{"formula": "Zr₆CN₅", "sg": "#164", "case": "point defect V_N (q = 0) (site 2 of 3), 36-atom cell", "xc": "r2SCAN", "near-Fermi-level density of states (DOS, window half-width ≈ 0.4 eV) [states/eV per atom]": 0.308}
{"formula": "CoNiSi₄", "sg": "#123", "case": "point defect Ni_Si (q = 0), 24-atom cell", "xc": "PBEsol", "near-Fermi-level density of states (DOS, window half-width ≈ 0.4 eV) [states/eV per atom]": 0.362}
{"formula": "Cu₃Sn", "sg": "#194", "case": "point defect Cd_Sn, 1 in 6", "xc": "LDA", "near-Fermi-level density of states (DOS, window half-width ≈ 0.4 eV) [states/eV per atom]": 0.285}
{"formula": "B2 CoAl", "case": "point defect Zn_Al, 25% Zn", "xc": "AM05", "near-Fermi-level density of states (DOS, window half-width ≈ 0.4 eV) [states/eV per atom]": 0.530}
{"formula": "Zr2CS MAX phase", "sg": "P63/mmc", "case": "neutral S vacancy, 32-atom cell", "xc": "optB88-vdW", "remark": "doubtful", "near-Fermi-level density of states (DOS, window half-width ≈ 0.4 eV) [states/eV per atom]": 0.277}
{"formula": "HfZr₄", "sg": "#187", "xc": "r2SCAN", "near-Fermi-level density of states (DOS, window half-width ≈ 0.4 eV) [states/eV per atom]": 0.987}
{"formula": "Ti₂RuCN₂", "sg": "#44", "xc": "PBE+D3(BJ)-ATM", "near-Fermi-level density of states (DOS, window half-width ≈ 0.4 eV) [states/eV per atom]": 0.247}
{"formula": "Zr₂MoRh₃", "sg": "#166", "case": "under -1.5% of biaxial strain in the (0001) plane ({111} on the underlying cubic axes)", "xc": "RPBE", "near-Fermi-level density of states (DOS, window half-width ≈ 0.4 eV) [states/eV per atom]": 0.918}
{"formula": "Co₃NiSi₄", "sg": "#146", "xc": "LDA", "near-Fermi-level density of states (DOS, window half-width ≈ 0.4 eV) [states/eV per atom]": 0.346}
{"formula": "Ag₃Cu₃Sn₂", "sg": "#25", "case": "under -0.75% of biaxial strain in the (100) plane (on the ordered crystal's own axes)", "xc": "r2SCAN", "near-Fermi-level density of states (DOS, window half-width ≈ 0.4 eV) [states/eV per atom]": 0.241}
{"formula": "WNbTe₄", "case": "2D sheet", "xc": "r2SCAN", "near-Fermi-level density of states (DOS, window half-width ≈ 0.4 eV) [states/eV per atom]": 0.521}
{"formula": "TiTaSi₄", "sg": "#22", "xc": "PBEsol", "near-Fermi-level density of states (DOS, window half-width ≈ 0.4 eV) [states/eV per atom]": 0.276}
{"formula": "HfTiSe₄", "sg": "#164", "xc": "LDA (VWN)", "near-Fermi-level density of states (DOS, window half-width ≈ 0.4 eV) [states/eV per atom]": 0.306}
{"formula": "BaMn₂As₂", "sg": "#139", "xc": "PBEsol", "remark": "not the ground state", "near-Fermi-level density of states (DOS, window half-width ≈ 0.4 eV) [states/eV per atom]": 0.747, "near-EF spin polarization [%]": -17.42, "largest single-site spin moment (m_max) [Bohr magnetons]": 2.091, "measured": "ordered moment = 3.9 μB (ThCr2Si2 type, for Mn)"}
{"formula": "V₂CoNiSi₂", "sg": "#115", "case": "point defect Cr_V, 1 in 8", "xc": "PBE", "near-Fermi-level density of states (DOS, window half-width ≈ 0.4 eV) [states/eV per atom]": 0.638, "near-EF spin polarization [%]": 50.48, "cell spin magnetic moment [Bohr magnetons]": 4.704, "largest single-site spin moment (m_max) [Bohr magnetons]": 2.683}
{"formula": "Y₂CuGa₈", "sg": "#65", "case": "point defect Al_Ga (site 2 of 3), 1 in 24", "xc": "PBE", "near-Fermi-level density of states (DOS, window half-width ≈ 0.4 eV) [states/eV per atom]": 0.372}
{"formula": "CaIn2Si2", "sg": "P2", "case": "Ge substituting for Si (5-fold site), 1 in 12", "xc": "PBEsol", "near-Fermi-level density of states (DOS, window half-width ≈ 0.4 eV) [states/eV per atom]": 0.216}
{"formula": "Sn₃Ge₄C₃", "sg": "#8", "xc": "PBEsol", "near-Fermi-level density of states (DOS, window half-width ≈ 0.4 eV) [states/eV per atom]": 0.194}
{"formula": "Nb₂AsP", "sg": "#44", "xc": "PBE+rVV10L", "remark": "doubtful: the average over energy may be far from the value at the Fermi level itself, and can even change the other way", "near-Fermi-level density of states (DOS, window half-width ≈ 0.4 eV) [states/eV per atom]": 0.289}
{"formula": "Re₂AlB₂", "sg": "#65", "xc": "r2SCAN", "near-Fermi-level density of states (DOS, window half-width ≈ 0.4 eV) [states/eV per atom]": 0.281}
{"formula": "VSiC₂", "sg": "#156", "case": "point defect Bi_V (site 2 of 2), 12.5% Bi", "xc": "PBEsol", "near-Fermi-level density of states (DOS, window half-width ≈ 0.4 eV) [states/eV per atom]": 0.402}
{"formula": "1T-TiSe₂", "case": "point defect As_Se, 5.56% As", "xc": "PBE+D3(BJ)", "near-Fermi-level density of states (DOS, window half-width ≈ 0.4 eV) [states/eV per atom]": 0.334}
{"formula": "Ir₄SiGe₃", "sg": "#146", "case": "point defect Ir_Ge (q = 0), 32-atom cell", "xc": "PBE", "near-Fermi-level density of states (DOS, window half-width ≈ 0.4 eV) [states/eV per atom]": 0.391}
{"formula": "Nb₅C₂N₃", "sg": "#8", "case": "point defect Ta_Nb (site 3 of 5), 1 in 15", "xc": "r2SCAN", "near-Fermi-level density of states (DOS, window half-width ≈ 0.4 eV) [states/eV per atom]": 0.430}